{"compound": "In2S2Se", "space_group": "I41md", "system": "Po substituting for S, 1 in 16", "method": "r2SCAN+D4", "theoretical largest eigenvalue gap in the neighborhood of the Fermi level [eV]": 1.895, "theoretical HOMO-LUMO energy gap ΔE_HL [eV]": 1.895}
{"compound": "InGaBP3", "space_group": "#44", "system": "neutral In interstitial, 30-atom cell", "method": "HSE06", "theoretical largest eigenvalue gap in the neighborhood of the Fermi level [eV]": 0.476, "theoretical HOMO-LUMO energy gap ΔE_HL [eV]": 0.000}
{"compound": "ordered GaTe0.25S0.75", "space_group": "#8", "system": "P substitutional on S (site 1 of 3), 1 in 12", "method": "r2SCAN+D4", "theoretical largest eigenvalue gap in the neighborhood of the Fermi level [eV]": 1.244, "theoretical HOMO-LUMO energy gap ΔE_HL [eV]": 0.000}
{"compound": "wolframite-type GaTaO4", "space_group": "P2/c", "system": "Al substituting for Ta, 1 in 4", "method": "HISS", "remark": "doubtful", "theoretical largest eigenvalue gap in the neighborhood of the Fermi level [eV]": 3.159, "experiment": "undoped GaTaO4 (P2/c): band gap 4.61 eV (powder, diffuse reflectance)"}
{"compound": "beta-beryllium monoxide", "system": "Sb substitutional on Be, 1 in 32", "method": "HSE06", "theoretical largest eigenvalue gap in the neighborhood of the Fermi level [eV]": 2.160, "theoretical HOMO-LUMO energy gap ΔE_HL [eV]": 1.995, "cell spin magnetic moment [μB]": 1, "max. atomic spin moment m_s [μB]": 0.155, "experiment": "undoped BeO (P63mc): band gap 10.4 eV"}
{"compound": "In3PAs2", "space_group": "#4", "method": "HSE06", "theoretical largest eigenvalue gap in the neighborhood of the Fermi level [eV]": 0.756, "theoretical HOMO-LUMO energy gap ΔE_HL [eV]": 0.756, "experiment": "In3PAs2 (alloy, F-43m): band gap 0.7 eV (0 K, transmission edge and photoluminescence)"}
{"compound": "cubic aluminium nitride", "space_group": "#216", "method": "PBEsol+U", "theoretical largest eigenvalue gap in the neighborhood of the Fermi level [eV]": 3.192, "theoretical HOMO-LUMO energy gap ΔE_HL [eV]": 3.192, "experiment": "band gap 5.4 eV (zincblende, indirect)"}
{"compound": "RbNaPtF6", "space_group": "P312", "system": "neutral Ar interstitial, 27-atom cell", "method": "SCAN", "theoretical largest eigenvalue gap in the neighborhood of the Fermi level [eV]": 3.470, "theoretical HOMO-LUMO energy gap ΔE_HL [eV]": 3.470}
{"compound": "AgCN4H4", "space_group": "#2", "method": "DD-RSH-CAM", "theoretical largest eigenvalue gap in the neighborhood of the Fermi level [eV]": 5.603, "theoretical HOMO-LUMO energy gap ΔE_HL [eV]": 5.603}
{"compound": "Mg3Zn3S5Se", "space_group": "#8", "system": "neutral Zn antisite on the Mg site (next to 4 S), 36-atom cell", "method": "HISS", "theoretical largest eigenvalue gap in the neighborhood of the Fermi level [eV]": 4.057, "theoretical HOMO-LUMO energy gap ΔE_HL [eV]": 4.057}
{"compound": "InGa6N7 (indium gallium nitride)", "space_group": "#146", "system": "neutral N interstitial, 28-atom cell", "method": "AM05", "theoretical largest eigenvalue gap in the neighborhood of the Fermi level [eV]": 1.038, "theoretical HOMO-LUMO energy gap ΔE_HL [eV]": 0.135}
{"compound": "Ba2CaB2S6", "space_group": "#12", "method": "PBEsol", "theoretical largest eigenvalue gap in the neighborhood of the Fermi level [eV]": 1.963, "theoretical HOMO-LUMO energy gap ΔE_HL [eV]": 1.963}
{"compound": "ordered Cd0.5Zn0.5Se", "space_group": "#5", "system": "Cl substitutional on Se (next to 1 Cd and 3 Zn), 1 in 18", "method": "LDA", "theoretical largest eigenvalue gap in the neighborhood of the Fermi level [eV]": 0.503, "theoretical HOMO-LUMO energy gap ΔE_HL [eV]": 0.000, "experiment": "undoped Cd0.5Zn0.5Se (alloy, F-43m): band gap 2.1 eV (experimental value quoted from Adachi's 2009 compilation)"}
{"compound": "cinnabar (HgS)", "space_group": "P3221", "system": "Se substituting for Hg, 1 in 12", "method": "TASK", "theoretical largest eigenvalue gap in the neighborhood of the Fermi level [eV]": 1.790, "theoretical HOMO-LUMO energy gap ΔE_HL [eV]": 1.790, "experiment": "undoped HgS (hexagonal, P3121): band gap 2.0 eV (300 K)"}
{"compound": "calcium metastannate (CaSnO3)", "space_group": "#14", "method": "PBEsol", "theoretical largest eigenvalue gap in the neighborhood of the Fermi level [eV]": 2.552, "theoretical HOMO-LUMO energy gap ΔE_HL [eV]": 2.552, "experiment": "CaSnO3 (orthorhombic perovskite, Pnma): band gap 4.4 eV"}
{"compound": "MgPb2S2Se", "space_group": "#156", "system": "neutral S vacancy (next to 6 Pb), 24-atom cell", "method": "HSE06", "theoretical largest eigenvalue gap in the neighborhood of the Fermi level [eV]": 0.950, "theoretical HOMO-LUMO energy gap ΔE_HL [eV]": 0.950}
{"compound": "3C-carborundum", "system": "vanadium substitutional on Si, 3.7% V", "method": "LDA", "remark": "doubtful: the moment doesn't fit the electron count, so bands are partly filled on this k-mesh", "theoretical largest eigenvalue gap in the neighborhood of the Fermi level [eV]": 1.323, "theoretical HOMO-LUMO energy gap ΔE_HL [eV]": 0.000, "experiment": "undoped SiC (β (cubic, diamond-type), F-43m): band gap 2.2 eV"}
{"compound": "h-BN", "space_group": "P63/mmc", "method": "TASK", "theoretical largest eigenvalue gap in the neighborhood of the Fermi level [eV]": 5.855, "theoretical HOMO-LUMO energy gap ΔE_HL [eV]": 5.855, "experiment": "optical gap 5.96 eV (luminescence excitation)"}
{"compound": "YSeF", "space_group": "P63/mmc", "system": "I substituting for Se, 1 in 8", "method": "HSE06", "remark": "doubtful: differences from other cells or methods may come from unequal k-meshes, smearings or other settings", "theoretical largest eigenvalue gap in the neighborhood of the Fermi level [eV]": 2.614}
{"compound": "SrZrGeO5", "space_group": "#15", "system": "Bi substitutional on Zr, 1 in 4", "method": "GW (G0W0@HSE06)", "theoretical largest eigenvalue gap in the neighborhood of the Fermi level [eV]": 2.271, "theoretical HOMO-LUMO energy gap ΔE_HL [eV]": 2.223}
{"compound": "Heusler VFe2Ga", "method": "HSE06", "theoretical largest eigenvalue gap in the neighborhood of the Fermi level [eV]": 1.056, "theoretical HOMO-LUMO energy gap ΔE_HL [eV]": 1.056}
{"compound": "Cd6STe5", "space_group": "C222", "method": "HSE06", "theoretical largest eigenvalue gap in the neighborhood of the Fermi level [eV]": 1.476, "theoretical HOMO-LUMO energy gap ΔE_HL [eV]": 1.476}
{"compound": "Li2Nb2Se3S", "space_group": "#156", "system": "W substitutional on Nb (next to 3 S and 3 Se), 1 in 8", "method": "PBEsol", "theoretical largest eigenvalue gap in the neighborhood of the Fermi level [eV]": 0.531, "theoretical HOMO-LUMO energy gap ΔE_HL [eV]": 0.000}
{"compound": "CsRbAg2HfSe4", "space_group": "#3", "system": "Bi substitutional on Hf, 1 in 4", "method": "HSE06", "theoretical largest eigenvalue gap in the neighborhood of the Fermi level [eV]": 1.719, "theoretical HOMO-LUMO energy gap ΔE_HL [eV]": 0.780, "cell spin magnetic moment [μB]": 1, "max. atomic spin moment m_s [μB]": 0.178}
{"compound": "Si9C", "space_group": "#82", "system": "neutral H at an interstitial site, 30-atom cell", "method": "mBEEF", "theoretical largest eigenvalue gap in the neighborhood of the Fermi level [eV]": 1.078, "theoretical HOMO-LUMO energy gap ΔE_HL [eV]": 0.000}
{"compound": "CsAlTe2 (cesium aluminum telluride)", "space_group": "#5", "system": "I substitutional on Te (4-fold site), 1 in 16", "method": "r2SCAN", "remark": "doubtful", "theoretical largest eigenvalue gap in the neighborhood of the Fermi level [eV]": 1.215}
{"compound": "calcium molybdenum oxide (CaMoO4)", "space_group": "#12", "system": "W substitutional on Mo (site 1 of 2), 25% W", "method": "CAM-B3LYP+SOC", "theoretical largest eigenvalue gap in the neighborhood of the Fermi level [eV]": 8.930, "theoretical HOMO-LUMO energy gap ΔE_HL [eV]": 8.930, "experiment": "undoped CaMoO4 (tetragonal scheelite, I41/a): band gap 4.5 eV (single crystal, optical absorption)"}
{"compound": "ordered In0.25Ga0.75S", "space_group": "#160", "system": "neutral S vacancy (site 1 of 4), 32-atom cell", "method": "HSE06+D3(BJ)", "theoretical largest eigenvalue gap in the neighborhood of the Fermi level [eV]": 0.921, "theoretical HOMO-LUMO energy gap ΔE_HL [eV]": 0.921}
{"compound": "LaIrH6 (lanthanum iridium hydride)", "space_group": "#166", "system": "Hf substitutional on La, 1 in 4", "method": "PBEsol+SOC", "theoretical largest eigenvalue gap in the neighborhood of the Fermi level [eV]": 1.182, "theoretical HOMO-LUMO energy gap ΔE_HL [eV]": 0.000}
{"compound": "Mg2Zn4SeTe5", "space_group": "#156", "method": "HSE06", "theoretical largest eigenvalue gap in the neighborhood of the Fermi level [eV]": 1.798, "theoretical HOMO-LUMO energy gap ΔE_HL [eV]": 1.798}
{"compound": "Na2H4AlO4Cl", "space_group": "#129", "method": "HSE06", "theoretical largest eigenvalue gap in the neighborhood of the Fermi level [eV]": 6.492, "theoretical HOMO-LUMO energy gap ΔE_HL [eV]": 6.492}
{"compound": "BaMgLa2O5 (barium magnesium lanthanum oxide)", "space_group": "#71", "system": "neutral O vacancy (6-fold site), 45-atom cell", "method": "HSE06", "theoretical largest eigenvalue gap in the neighborhood of the Fermi level [eV]": 3.081, "cell spin magnetic moment [μB]": 0.000, "max. atomic spin moment m_s [μB]": 0.000}